Simulation summary

As measured, unstrained Ni0.5Pt0.5 (alloy, Fm-3m) has an ordered moment of 0.28 μB (for Ni, magnetic diffuse neutron scattering). NiPt [P4/mmm, tetragonal] (using the NiFe cell parameters) was studied in r2SCAN, where its mean density of states in a window of roughly ±0.2 eV centred on E_F equals 0.944 states/eV per atom, its mean Fermi velocity ⟨v_F⟩ equals 4.479 10⁵ m/s, its spin polarization P close to the Fermi level equals -49.84 % and its maximum local spin moment equals 0.683 μB.
Within PBEsol, TaWC [P3m1] is found to have a mean density of states in a window of roughly ±0.2 eV centred on E_F of 0.327 states/eV per atom, a mean Fermi velocity ⟨v_F⟩ of 6.724 10⁵ m/s, a shear modulus (VRH average) of 172.0 GPa, an isotropic Young's modulus in the Voigt–Reuss–Hill (VRH) scheme of 433.4 GPa, an elastic stiffness coefficient c11 of 544.5 GPa and an elastic stiffness coefficient c12 of 147.6 GPa.
Within LDA, As3I3Sb4 [Cm, monoclinic] is found to have a mean density of states in a window of roughly ±0.2 eV centred on E_F of 0.153 states/eV per atom.
Cu4Ni [R-3m, rhombohedral] (uniaxial [0001] strain of -2.4%) was studied in PBEsol, where its mean density of states in a window of roughly ±0.2 eV centred on E_F equals 0.476 states/eV per atom and its ΔE vs. the undeformed cell equals 6.465 meV atom⁻¹.
AuBiSe2 [R-3m, rhombohedral] was studied in revPBE+D3(BJ), where its mean density of states in a window of roughly ±0.2 eV centred on E_F equals 0.260 states/eV per atom and its mean Fermi velocity ⟨v_F⟩ equals 7.169 10⁵ m/s.
GeInScSe4 [I-4m2, tetragonal] (uniaxial [001] strain of -1%) was studied in PBEsol (remark: doubtful), where its mean density of states in a window of roughly ±0.2 eV centred on E_F equals 0.205 states/eV per atom.
When Co2GaMn (L21, Fm-3m) at ambient pressure is measured, the ordered moment is 3 μB (for Mn). Within PBEsol, Heusler Co2GaMn [Fm-3m, cubic] (at 12 GPa) is found to have a mean density of states in a window of roughly ±0.2 eV centred on E_F of 0.493 states/eV per atom, a mean Fermi velocity ⟨v_F⟩ of 2.078 10⁵ m/s, a spin polarization P close to the Fermi level of 82.49 %, a maximum local spin moment of 2.580 μB, a directionally averaged bare plasma frequency of 2.190 eV and a bulk resistivity × MFP, directional mean of 26.24 10⁻¹⁶ Ω m².
Within MS2, Zr4CdAlC2 [P-6m2] is found to have a mean density of states in a window of roughly ±0.2 eV centred on E_F of 0.552 states/eV per atom.
Within vdW-DF-C09, LaLuTe6 [Amm2, orthorhombic] is found to have a mean density of states in a window of roughly ±0.2 eV centred on E_F of 0.252 states/eV per atom.
Within r2SCAN, AuCl2Na [P4/mmm, tetragonal] (remark: doubtful) is found to have a mean density of states in a window of roughly ±0.2 eV centred on E_F of 0.084 states/eV per atom.
Within PBEsol, CNTaZr [P3m1, trigonal] (uniaxial [1-100] strain of -2.4%) is found to have a mean density of states in a window of roughly ±0.2 eV centred on E_F of 0.693 states/eV per atom, a mean Fermi velocity ⟨v_F⟩ of 3.070 10⁵ m/s, a ΔE vs. the undeformed cell of 8.649 meV atom⁻¹ and a uniaxial tensile stress (negative in compression) of -10.02 GPa.
Within PBEsol, C3Si7 [Imm2, orthorhombic] is found to have a mean density of states in a window of roughly ±0.2 eV centred on E_F of 0.190 states/eV per atom.